Calculated properties

Ca4Bi2O in #139 / r2SCAN meta-GGA / volume 26.6 Å^3/atom
CuHg2GaSe4 in #5 / DFT (PBEsol) / volume 25.1 Å^3/atom
RuIrNi3Al5 in #99 / MS1 / volume 12.4 Å^3/atom
ScZr2Cu3Al3 in #38 / PBEsol+SOC / volume 16.2 Å^3/atom
CuAgCdGeSe2Te2 in #1, -1% uniaxial strain parallel to [010] / PET-MAD-S 1.6 (machine-learned potential) / volume 27.4 Å^3/atom
ScAgTe2 in #156 / HSE06 hybrid DFT / volume 29.3 Å^3/atom
thortveitite-type scandium pyrogermanate, 6 GPa / CHGNet 0.3.0+D3(BJ) (machine-learned potential) / volume 12.0 Å^3/atom
LaCoGe6 in #123 / PET-OMat-S (machine-learned potential) / volume 19.7 Å^3/atom
Mn2AlB2 MAB phase in Cmmm, -1.2% biaxial strain in the (100) plane / HSE06 hybrid DFT / volume 8.6 Å^3/atom; vs expt.: unstrained Mn2AlB2 (Cmmm): volume 9.35 Å³/atom (diffraction)
ScWO4 in Cmmm / DFT (PBEsol) / volume 11.5 Å^3/atom
CoZn3 in I4/mmm / DFT (PBEsol) / volume 12.4 Å^3/atom
Co3Ir2Si5 in #12, +1.6% uniaxial strain parallel to [100] / DFT (PBEsol) / volume 11.9 Å^3/atom
TaHgCu in #129 / r2SCAN meta-GGA / volume 17.3 Å^3/atom
MgGa2GeN4 in #25 / r2SCAN meta-GGA / volume 11.7 Å^3/atom
Cs2HgS2 in C2/m / DFT (PBEsol) / volume 38.1 Å^3/atom
Ti4O5 in #87, +3% uniaxial strain parallel to [001] / HSE12s / volume 10.0 Å^3/atom